Simulation summary

Crystal; Space group; Theory; V/N [Å³/atom]; experimental value
Ca₃Ga₅; No. 63; r2SCAN; 22.1; -
yttrium orthoaluminate (YAlO₃); No. 26; r2SCAN; 10.9; YAlO3 (P63/mmc): volume = 12.34 Å³/atom (diffraction)
MgZrPd₂; No. 225; r2SCAN; 17.3; -
MnInPaO6; P312; r²SCAN+U; 12.3; -
La₃PtIn₁₁; No. 123; r2SCAN; 25.9; -
Er₂CF₂; No. 164; r2SCAN; 14.0; -
SrAu4As2; P42/mnm; r2SCAN; 20.8; -
NiCo2Te4; Fd-3m; r2SCAN; 20.9; -